C8H18Cl6N10P6 (P-1): theory against experiment

### Volume
| source | value | notes |
|---|---|---|
| lab | 11.79 Å³/atom | 120 K, diffraction |
| r2SCAN+rVV10 | 11.49 Å³/atom | calculated |